According to HSE06, cesium thallium palladium chloride (CsTlPdCl4) (Pmmm) has a computed minimum direct energy gap of 2.91 eV, a computed band gap in the presence of spin-orbit coupling of 2.77 eV and a computed lowest direct energy gap with spin–orbit effects of 2.90 eV. At the HSE06 level, C18H15NO4 (P-1) shows a computed minimum direct energy gap of 2.86 eV and a computed band gap in the presence of spin-orbit coupling of 2.71 eV. At the HSE06 level, NaGdFeH6 (F-43m) shows a computed minimum direct energy gap of 3.88 eV. According to HSE06, potassium lithium technetium fluoride (KLiTcF6) (P-31c) has a computed minimum direct energy gap of 5.86 eV. According to HSE06, Pu2BrCl8 (P-1) has a computed minimum direct energy gap of 1.64 eV. At the HSE06 level, K2AgPS4 (P-1) shows a computed minimum direct energy gap of 3.47 eV and a computed band gap in the presence of spin-orbit coupling of 3.42 eV. According to HSE06, tin sulfide (SnS) (R3m) has a computed minimum direct energy gap of 0.28 eV, a computed band gap in the presence of spin-orbit coupling of 0.16 eV and a computed lowest direct energy gap with spin–orbit effects of 0.16 eV. As measured, SnS (Pnma) has a smallest direct gap of 1.23 eV (20 K, photoreflectance). As measured, SnS (herzenbergite, Pnma) has a band gap of 1.1 eV (indirect). According to HSE06, RbTl4I5 (Immm) has a computed minimum direct energy gap of 3.02 eV, a computed band gap in the presence of spin-orbit coupling of 2.58 eV and a computed lowest direct energy gap with spin–orbit effects of 2.58 eV. According to r2SCAN+U+rVV10, thallium nickel manganese oxide (Tl2NiMn2O6) (R-3) has a computed minimum direct energy gap of 1.62 eV and a computed band gap in the presence of spin-orbit coupling of 1.04 eV. At the HSE06 level, Zn2P2Se6 (R-3) shows a computed minimum direct energy gap of 2.50 eV and a computed band gap in the presence of spin-orbit coupling of 2.21 eV. At the HSE06 level, LaSe2 (P4bm) shows a computed minimum direct energy gap of 1.22 eV and a computed band gap in the presence of spin-orbit coupling of 0.70 eV. Experimentally, LaSe2 (P21/c) has a band gap of 1.06 eV (film, optical transmission). At the HSE06 level, Zn2SiF8 (C2/m) shows a computed minimum direct energy gap of 7.85 eV and a computed band gap in the presence of spin-orbit coupling of 7.23 eV.